Calculated properties

## intermetallic PtNi$_{2}$Cu in P3m1, No. 156
EAM (force field) results
volume: 12 Å³ per atom

## rhombohedral MoS$_{2}$
GFN1-xTB (tight binding) results
remark: doubtful: it relaxed to a cell whose proportions differ from the given one's by over 8%
volume: 18 Å³ per atom
experiment: volume 17.68 Å³/atom (diffraction)

## zinc tin oxide ZnSnO$_{2}$ in P4/nmm, No. 129, 2/2 SL
LDA results
volume: 14 Å³ per atom

## ZrCl4 in P2/c
PBE+D3(BJ) results
volume: 27 Å³ per atom
experiment: volume 27.82 Å³/atom (diffraction)

## Ga$_{3}$P$_{2}$As in Cm, No. 8
PBEsol results
volume: 21 Å³ per atom

## intermetallic PtAu in P4/nmm, No. 129, 2/2 SL
PBE results
volume: 17 Å³ per atom

## As1 Bi1 Cd4 Cl2 in P3m1, (1,1) superlattice
PET-MAD-S 1.6 (machine-learned potential) results
volume: 32 Å³ per atom

## Co2AgPd in P-6m2, 2 + 2 superlattice
EAM (force field) results
volume: 14 Å³ per atom